Computed values

rock-salt ScN (space group Fm-3m) | DFT-r2SCAN (remark: without LO-TO splitting) | highest zone-center phonon frequency 306 cm⁻¹ [experiment: ScN (Fm-3m): highest zone-centre phonon 340.7 cm⁻¹ (film, spectroscopic ellipsometry)]
CdPbO3 (space group No. 148), on the lattice of CdSnO3 | GW (G0W0@r2SCAN) | calculated band gap 1.1 eV
InTlF6 (space group R-3) | DFT-r2SCAN (remark: doubtful: it relaxed to a cell whose proportions differ from the given one's by over 8%) | hole mass (harmonic mean over directions) 2.192 m_e
TiTaNiAl5 (space group P2) | DFT-r2SCAN | volume 15 Å³ per atom
NiAl7 (space group No. 139) | DFT-r2SCAN (remark: doubtful) | density of states within about 0.2 eV of the Fermi level 0.302 states/eV per atom
Fe3Pt4Si (space group No. 139) | DFT-r2SCAN | volume 14 Å³ per atom
C10H4O2Se4 (space group No. 2), on the lattice of C10H4O2S4 | r2SCAN+rVV10 | calculated smallest direct gap 0.426 eV
RuAgCu2 (space group No. 10) | OFR2 | density of states within about 0.2 eV of the Fermi level 0.445 states/eV per atom | mean Fermi velocity 4.961 10⁵ m/s